[GGA-PBEsol] CaMgIn (space group No. 189): cell volume per atom = 27 Å3/atom
[MS-B86bl] Pt6In8Si (space group R-3): cell volume per atom = 19 Å3/atom
[r²SCAN] AgCu5Zn4 (space group P4/mmm): cell volume per atom = 13 Å3/atom
[r²SCAN] CoPt₂Ni₂ (space group No. 160): cell volume per atom = 13 Å3/atom
[GGA-PBEsol] ordered Hg₀.₇₅Zn₀.₂₅S (space group No. 8): cell volume per atom = 24 Å3/atom
[MEAM (force field)] elemental manganese (space group No. 223): cell volume per atom = 13 Å3/atom [observed: Mn (I-43m): volume = 12.20 Å³/atom (diffraction)]
[WC] MgAgPdZn (space group No. 47): cell volume per atom = 15 Å3/atom
[r²SCAN] ThCr2Si2-type BaRu2As2 (space group I4/mmm): cell volume per atom = 22 Å3/atom